Simulation summary

crystal & space group & case & method & remark & result & experimental value \\
\hline
B$_{6}$Co$_{21}$Sb$_{2}$ & Fm-3m & - & GGA-PBE & - & V/N 10.1 Å3/atom & volume = 10.25 Å³/atom (diffraction) \\
ordered Ta$_{0.5}$Nb$_{0.5}$VN$_{2}$ & Pm & +1.5% strain applied along the [100] axis & GGA-PBE & - & maximum first-shell V–neighbour separation r$_{max}$ 2.268 Å; average strain perpendicular to the loading direction -0.328 % & - \\
NPY$_{2}$ & R-3m & -1.6% strain applied along the [1-100] axis & GGA-PBEsol & - & length of lattice vector a 3.613 Å; c 18.58 Å; ρ 5.227 g/cc; mean distance to the closest neighbouring atom 2.530 Å; minimum distance from Y to its nearest neighbors 2.462 Å; maximum first-shell Y–neighbour separation r$_{max}$ 2.732 Å & - \\
O$_{6}$SeW & P4mm & - & GGA-PBE & - & heat of formation -1.06 eV/atom & - \\
Bi$_{2}$CaMg$_{2}$ & P-3m1 & +3% axial strain along [0001] at fixed cross-section & r²SCAN & - & lowest zone-center optical phonon frequency (negative if imaginary) 56.22 cm^-1 & - \\
zinc silicon nitride & P3m1 & 1.5 GPa & GGA-PBE & - & V/N 10.7 Å3/atom & - \\
Ge3Si & R3m & +2.4% biaxial strain in the (11-20) plane & GGA-PBE & - & energy difference ΔE with respect to the unstrained lattice 12.43 meV per atom; ⟨σ$_{∥}$⟩ (tension positive) 3.402 GPa & - \\
Ga$_{2}$Pt$_{2}$ScTa & Pmc2$_{1}$ & - & r²SCAN & - & heat of formation -0.80 eV/atom & - \\
InGaSeTe & P-6m2 & - & PBE+D3 & - & V/N 30.8 Å3/atom & - \\
Li$_{2}$MgO$_{8}$P$_{2}$Pb & P-3 & +1.6% strain applied along the [11-20] axis & GGA-PBE & - & length of lattice vector a 5.061 Å; c 7.035 Å; ρ 4.587 g/cc; mean distance to the closest neighbouring atom 1.743 Å; minimum distance from Mg to its nearest neighbors 2.107 Å; maximum first-shell Mg–neighbour separation r$_{max}$ 2.145 Å & - \\
C$_{5}$Si$_{4}$V & Imm2 & - & MACE-MPA-0 (machine-learned potential) & - & heat of formation -0.11 eV/atom & - \\
dhcp Pd & P63/mmc & - & MACE-MPA-0 (machine-learned potential) & - & Voigt–Reuss–Hill shear modulus 46.20 GPa; E$_{VRH}$ 125.0 GPa; elastic constant C$_{11}$ 206.7 GPa; elastic constant C$_{12}$ 125.5 GPa; elastic constant C$_{13}$ 90.74 GPa; elastic constant C$_{33}$ 247.0 GPa & Pd (Fm-3m): Young's modulus = 124 GPa (298 K); Pd (fcc, Fm-3m): shear modulus = 43.5 GPa \\
RuPtNi6 & Pmm2 & - & GGA-PBEsol & - & DOS within ~0.2 eV of E$_{F}$ 1.628 states/eV per atom; spin polarisation in the vicinity of the Fermi level -28.83 %; highest spin moment of any atom 0.812 μB & - \\
WC-type niobium(III) nitride & P-6m2 & - & r²SCAN & - & length of lattice vector a 2.953 Å; c 2.876 Å; ρ 8.173 g/cc; mean distance to the closest neighbouring atom 2.230 Å; minimum distance from N to its nearest neighbors 2.230 Å; maximum first-shell N–neighbour separation r$_{max}$ 2.230 Å & a = 2.95 Å (WC type, Nb-rich limit of homogeneity range); NbN (δ, cubic, B1 (rock-salt), Fm-3m): density = 8.47 g/cm³ (calculated from X-ray lattice constants) \\
rock-salt TiC & Fm-3m & - & r²SCAN & - & V/N 10.2 Å3/atom & volume = 10.13 Å³/atom (diffraction) \\
MoPdSi$_{2}$ & P2$_{1}$ & - & r²SCAN & doubtful: it includes the strain energy of another functional's geometry & heat of formation -0.36 eV/atom & - \\